Computed values

LAK gives alpha-cristobalite silicon dioxide (space group P4<sub>1</sub>2<sub>1</sub>2) (remark: doubtful: it includes the strain energy of another functional's geometry) an energy relative to the I4/mmm structure of -19.65 meV/atom.

DFT (PBE) gives HfTiSi4 (space group F222) a formation energy of -0.5 eV/atom.

DFT (PBEsol) predicts that ordered In<sub>0.5</sub>Ga<sub>0.5</sub>Sb (space group Cm) (Cm order) has a volume of 32 Å³/atom.

LAK predicts that GaB5N5As (space group P3m1) (on the lattice of GaB5N5P) has a density of states within about 0.4 eV of the Fermi level of 0.275 states/eV per atom.

optB88-vdW gives ordered Sn<sub>0.5</sub>Si<sub>0.5</sub>O<sub>2</sub> (space group P-42<sub>1</sub>m) (on the lattice of SnGeO4) a theoretical band gap of 1.4 eV.

r2SCAN meta-GGA gives BeY<sub>2</sub>As<sub>2</sub>Te (space group P-6m2) a volume of 30 Å³/atom.

WC+SOC gives Pt<sub>2</sub>Ge (space group P6<sub>3</sub>/mmc) a density of states within about 0.2 eV of the Fermi level of 0.530 states/eV per atom.

Measurements on Ta2O5 (Amm2) at ambient pressure find a band gap of 4.0 eV (powder, diffuse reflectance). HSE06@PBE predicts that Ta2O5 (space group I4/mmm) (at 6 GPa) has a theoretical smallest direct gap of 3.560 eV.

rVV10 predicts that Ga<sub>2</sub>NP (space group P-6m2) has a density of 4.042 g/cm³, a mean distance to the nearest neighbour of 2.124 Å, a lattice constant a of 3.680 Å and a mean distance from the Ga site to its 3 nearest neighbours of 2.124 Å.

PET-OMAD-S (machine-learned potential) gives Mg2Zn3S4Se (space group R3m) a volume of 21 Å³/atom.

optB86b-vdW gives Cr<sub>2</sub>CoPb (space group Fm-3m) (on the lattice of Cr2CoGa) a density of states within about 0.2 eV of the Fermi level of 1.554 states/eV per atom, a mean Fermi velocity of 2.078 10⁵ m/s, a spin polarisation near the Fermi level of -29.33 % and a largest spin moment on one atom of 0.869 μB.

GW (G0W0 from PBE) gives Al2AsSb (space group R3m) (+1.5% biaxial strain in the (0001) plane) (remark: doubtful: the k-mesh, or the interpolation on it, may be too coarse) a theoretical band gap of 1.0 eV.

PET-OMat-S (machine-learned potential) gives TiNbGe<sub>2</sub> (space group Cmmm) a formation energy of -0.3 eV/atom.

r²SCAN+rVV10 predicts that ordered Sn<sub>0.25</sub>Si<sub>0.75</sub>O<sub>2</sub> (space group P3m1) has a hole mass (harmonic mean over directions) of 2.155 m_e.

revPBE+D3(BJ) gives Cu<sub>3</sub>In<sub>5</sub>Sn<sub>3</sub>Sb (space group Amm2) (+1.6% uniaxial strain along [010], other dimensions held) a density of states within about 0.4 eV of the Fermi level of 0.413 states/eV per atom.

r2SCAN meta-GGA gives MgSc2SiO6 (space group P-6m2) a theoretical band gap of 2.6 eV.

DFT (PBEsol) predicts that a sheet of SnCuO2 (-1.6% uniaxial strain along a shortest lattice vector) (remark: doubtful) has a work function of 5.0 eV.

DFT (PBEsol) gives Li<sub>5</sub>AsO (space group F-43m) a density of 1.992 g/cm³, a mean distance to the nearest neighbour of 2.069 Å, a lattice constant a of 7.483 Å and a mean distance from the As site to its 16 nearest neighbours of 3.132 Å.

PET-OMat-S (machine-learned potential) predicts that MoRu<sub>2</sub>Ir<sub>2</sub>Al<sub>4</sub> (space group P3m1) has a bulk modulus of 158 GPa.

PET-MAD-S 1.6 (machine-learned potential) predicts that SnGeO4 (space group Cmmm) (+0.75% uniaxial strain along [010]) has a lowest optical phonon at the zone centre (negative if imaginary) of 138.2 cm⁻¹.

HSE06@PBE gives PbAl2S4 (space group Cccm) (+2% biaxial strain in the (001) plane) a theoretical band gap of 3.5 eV.

Experimentally, YPtSb (F-43m) has a volume of 23.05 Å³/atom (diffraction). r2SCAN meta-GGA predicts that half-Heusler yttrium platinum antimonide has a volume of 24 Å³/atom.

DFT (PBEsol) gives Chevrel phase Mo<sub>6</sub>CaS<sub>8</sub> (-1.6% uniaxial strain along [0001]) (remark: doubtful) a density of states within about 0.4 eV of the Fermi level of 0.458 states/eV per atom.

DFT (PBEsol) gives WC-type hafnium mononitride a density of states within about 0.2 eV of the Fermi level of 0.786 states/eV per atom and a mean Fermi velocity of 3.378 10⁵ m/s.